Simulation summary

compound  symmetry  system  theory  remark  result  measured
IrRuPt2O8  Immm  -  PBEsol  -  density of states within about 0.4 eV of the Fermi energy 0.510 states/eV per atom  -
tetragonal barium zirconate  I4/mcm  under biaxial strain of -3% in the (001) plane  PET-OMat-S+D3(BJ) (machine-learned potential)  -  mean atomic volume 14.3 Å³/atom  unstrained BaZrO3 (Pm-3m): volume 14.73 Å³/atom (diffraction)
Hg2Zn3S2Te3  R3m  -1% biaxial strain in the (10-10) plane  PET-OMat-S (machine-learned potential)  -  mean atomic volume 28.1 Å³/atom  -
tetragonal HfPdGa2  P4/mmm  -  N12  without LO-TO splitting  maximum zone-center phonon frequency (no LO-TO splitting) 211 1/cm  -
orthorhombic NaCd2InSe2S2  Fmm2  -  r²SCAN  -  hole effective mass (harmonic mean over directions) 0.463 m0; frequency of the highest optical mode at Γ in the computed cell 303.1 1/cm; mixing enthalpy with respect to I-42m NaCd2InS4 and I-42m NaCd2InSe4 3.031 meV per atom  -
cubic Pd7Sn  Fm-3m  -  MACE-MPA-0 (machine-learned potential)  without LO-TO splitting  maximum zone-center phonon frequency (no LO-TO splitting) 204 1/cm  -
Sr2Rh2GeSi  P4mm  -  HISS  -  density of states within about 0.2 eV of the Fermi energy 0.410 states/eV per atom  -
cubic magnesium oxide  Fm-3m  -  r²SCAN  -  mean atomic volume 9.2 Å³/atom  volume 9.35 Å³/atom (300 K, diffraction)